DFT results

When the (100) surface of LaNbMnGe2 in I-4m2 (4.0 Å film) is calculated with HSE12, the maximum local spin moment is 3.789 μ_B.
We ran PBEsol on Cl(O) (2-fold site) in trigonal Rb3NaRu2O8 in P-3m1, No. 164 (1/24 substitution) (remark: doubtful) and found that its maximum local spin moment is 1.241 μ_B.
We ran HISS on the (100) facet of tetragonal Cs2MnF2Cl4 in I4/mmm, No. 139 (6.9 Å thin film) and found that its maximum local spin moment is 2.915 μ_B.
When the (11-20) facet of trigonal MoZnInF6 in P312, No. 149 (8.2 Å thin film) is calculated with r2SCAN+rVV10, the maximum local spin moment is 1.967 μ_B.
We ran TASK on inverse spinel cobalt orthotitanate in Imma, No. 74 (remark: not the ground state) and found that its maximum local spin moment is 2.717 μ_B. When Co2TiO4 (alloy, Fd-3m) is measured, the ordered moment is 2.11 μB (for Co, 1.6 K, neutron powder diffraction).
We ran rVV10 on a freestanding sheet of monoclinic PbMn2Br6 in C2/m, No. 12 (2-layer-thick film) and found that its maximum local spin moment is 4.521 μ_B.
We ran PBEsol on neutral Cl(i) in monoclinic rubidium copper trichloride in C2/c, No. 15 (supercell size: 40 atoms) and found that its maximum local spin moment is 0.504 μ_B.
When the (100) facet of triclinic copper(II) tantalate in P-1, No. 2 (14.6 Å thin film) is calculated with r²SCAN (remark: not the ground state), the maximum local spin moment is 0.701 μ_B.
When the (110) facet of tetragonal ScCrO4 in I4_1/amd, No. 141 (9.5 Å thin film) is calculated with TASK, the maximum local spin moment is 1.852 μ_B.
We ran r²SCAN on the (11-20) facet of rhombohedral Ru2Ni2Cu3 in R3m, No. 160 (3.9 Å thin film) (remark: doubtful) and found that its maximum local spin moment is 1.761 μ_B.
We ran HSE06 on monoclinic SrCaNi4F12 in C2/m, No. 12 and found that its maximum local spin moment is 1.788 μ_B and its 50th-percentile optical transition energy is 17.48 eV.
When tetragonal BaMn2PAs in I4mm, No. 107 is calculated with HSEsol, the maximum local spin moment is 3.817 μ_B.
We ran TASK on the (100) facet of tetragonal Li3UO4 in I4/mmm, No. 139 (4.4 Å thin film) and found that its maximum local spin moment is 1.172 μ_B.
When orthorhombic copper metasilicate in Pmma, No. 51 is calculated with LDA+U (remark: not the ground state), the maximum local spin moment is 0.710 μ_B.
When cubic MgV4S8 in F-43m, No. 216 is calculated with PBEsol (remark: doubtful: the moment doesn't fit the electron count, so bands are partly filled on this k-mesh), the maximum local spin moment is 1.292 μ_B.
We ran r²SCAN on the (110) facet of cubic HfCrRuAl in F-43m, No. 216 (6.6 Å thin film) and found that its maximum local spin moment is 3.584 μ_B.